rhombohedral Ge2S3 (R-3, #148); DFT (LDA) (remark: doubtful: it relaxed to a cell whose proportions differ from the given one's by over 8%); elastic modulus C33 66.45 GPa; elastic modulus C44 35.53 GPa; ν (Hill average) 0.329; vs measured: Ge2S3 (amorphous): Poisson's ratio 0.244 (glass)
trigonal AlB2N3 (P3m1, #156), +0.5% axial strain in the [11-20] direction; PET-OMAD-S (machine-learned potential); E_strain 0.294 meV/atom; applied uniaxial stress (σ > 0 for tension) 2.480 GPa
orthorhombic MgAlAsO (Pca2_1, #29); optPBE-vdW; E_f -1.61 eV per atom
Ge4SSeTe2 (R3m); HLE17; calculated lowest direct bandgap 1.114 eV
tetragonal BaAgGaSn2 intermetallic (I4mm, #107); DFT-r2SCAN; E_f -0.46 eV per atom
cubic MnRh intermetallic (Pm-3m, #221), +2.4% equibiaxial strain in (110), other strain components zero; DFT-PBEsol; net spin moment 2.04 Bohr magnetons per atom
hexagonal ZrPtGa intermetallic (P6_3/mmc, #194), +1.5% uniaxial deformation along [11-20], cell otherwise fixed; DFT (LDA); calculated band gap 0.00 eV
trigonal scandium oxide (Sc6O) (P-31m, #162), P = 2 GPa; DFT (LDA); D(E) averaged from about 0.2 eV below to about 0.2 eV above EF 1.401 states/eV per atom
tetragonal Rh2CuAl intermetallic (P4/mmm, #123); DFT-r2SCAN; density 9.520 g/cm^3; nearest-neighbor distance averaged over all atoms 2.560 angstrom; a 4.176 angstrom; cell length c 2.964 angstrom; mean distance between the copper site and the 8 closest atoms 2.560 angstrom
SiGe (Fmmm), at 3 GPa; PET-OMAD-S (machine-learned potential) (remark: without LO-TO splitting); top zone-centre optical mode 511 cm⁻¹; vs measured: Si0.5Ge0.5 (diamond-type random alloy, Fd-3m): highest zone-centre phonon 490 cm⁻¹ (film, 300 K, Raman scattering)
tetragonal TaIr2Cu intermetallic (I4/mmm, #139), (001)-plane biaxial strain: +0.8%; DFT-r2SCAN; strain along the (001) plane normal -1.107 %
tetragonal TiRuNi2 intermetallic (P4/mmm, #123); DFT-PBEsol; ρ0λ averaged over transport directions 8.200 10⁻¹⁶ Ω m²; ρλ figure of merit for basal-plane transport 9.453 10⁻¹⁶ Ω m²; ρ0λ along c 6.482 10⁻¹⁶ Ω m²; ν (Hill average) 0.305; longitudinal sound velocity vl (polycrystalline) 6.410 km/s; transverse acoustic velocity vT in polycrystalline form 3.397 km/s
orthorhombic ordered In0.25Ga0.25Al0.5N (Amm2, #38), -1.5% equibiaxial strain in (001), other strain components zero; DFT-HSE06; calculated band gap 3.04 eV
tetragonal GaAs (gallium arsenide) (P4_2/mnm, #136); AM05; mean atomic volume 24.1 A^3/atom; vs measured: GaAs (F-43m): volume 22.59 Å³/atom (diffraction)
rhombohedral InGaZnO4 (IGZO) (R3m, #160), -1.5% axial strain in the [11-20] direction; DFT-PBEsol (remark: doubtful); direction-averaged optical dielectric constant 4.614; long-wavelength index of refraction (isotropic average) 2.148; vs measured: unstrained InGaZnO4 (phase not stated): electronic permittivity 3.6
cubic Be5Cu intermetallic (F-43m, #216); RPA@r2SCAN; E_f -0.05 eV per atom
orthorhombic NiSi (nickel monosilicide) (Pmmn, #59); PBEsol+DMFT; max. long-lived d moment (PM state) 0.000 μ_B; max. instantaneous d moment 0.971 μ_B; mass enhancement m*/m 1.134
wurtzite beryllium oxide, (10-10)-plane biaxial strain: -2%; DFT (LDA); lowest optical-branch frequency at the BZ center (negative for an imaginary mode) 329.8 cm⁻¹; direction-averaged optical dielectric constant 3.096; long-wavelength index of refraction (isotropic average) 1.760; vs measured: unstrained BeO (P63mc): refractive index 1.724 (at 589 nm); unstrained BeO (wurtzite, P63mc): electronic permittivity 3
rhombohedral ordered AlAs0.5Sb0.5 (R3m, #160); PET-MAD-S 1.6 (machine-learned potential); Voigt–Reuss–Hill shear modulus 32.01 GPa; polycrystalline Young's modulus (Hill) 81.07 GPa; elastic modulus C11 103.4 GPa; elastic modulus C12 35.56 GPa; elastic modulus C13 31.05 GPa; elastic modulus C33 118.4 GPa
SrLaAgIn (F-43m); DFT-HSE06; lowest optical-branch frequency at the BZ center (negative for an imaginary mode) 53.99 cm⁻¹
BaPbF6 (R-3m); B3LYP; calculated band gap 5.49 eV
tetragonal lanthanum manganese silicide (LaMnSi) (P4/nmm, #129); DFT-HSE06 (remark: doubtful); lowest optical-branch frequency at the BZ center (negative for an imaginary mode) 103.0 cm⁻¹
rhombohedral Mn (manganese) (R-3m, #166), (0001)-plane biaxial strain: -1%; PET-OMAD-S (machine-learned potential) (remark: without LO-TO splitting); top zone-centre optical mode 294 cm⁻¹
tetragonal yttrium iridium gold carbide (Y2IrAuC) (P4/mmm, #123); r2SCAN+SOC; E_f -0.85 eV per atom
ZrSnS3Te (P3m1); rVV10; lowest optical-branch frequency at the BZ center (negative for an imaginary mode) 17.84 cm⁻¹
tetragonal TiCd2 intermetallic (P4/nmm, #129), keeping the TiAg2 lattice; DFT-HSE06; calculated band gap 0.00 eV
monoclinic ordered TiAsTe0.75Se0.25 (C2, #5); DFT-r2SCAN; mean atomic volume 19.7 A^3/atom
tetragonal Cs2ZrBr5I (I4mm, #107), (100)-plane biaxial strain: -1.6%; DFT-PBEsol; lowest optical-branch frequency at the BZ center (negative for an imaginary mode) 20.35 cm⁻¹; direction-averaged optical dielectric constant 3.890; long-wavelength index of refraction (isotropic average) 1.972
cubic strontium magnesium germanide (SrMg3Ge2) (Pn-3m, #224); DFT-r2SCAN; E_f -0.24 eV per atom
orthorhombic vanadium boride (V2B3) (Cmcm, #63), +2% equibiaxial strain in (001), other strain components zero; DFT-PBEsol; D(E) averaged from about 0.2 eV below to about 0.2 eV above EF 0.409 states/eV per atom; E_strain 14.39 meV/atom; ⟨σ∥⟩ (tension positive) 13.46 GPa
Mn3CrRu4 (Im-3m); DFT-PBEsol; elastic modulus C44 160.5 GPa; maximum local spin moment 2.977 μ_B; ν (Hill average) 0.312; longitudinal sound velocity vl (polycrystalline) 6.265 km/s; transverse acoustic velocity vT in polycrystalline form 3.276 km/s; θD from elastic constants 466.8 K
tetragonal ordered AlP0.25As0.5Sb0.25 (I-42m, #121); DFT-r2SCAN (remark: without LO-TO splitting); top zone-centre optical mode 410 cm⁻¹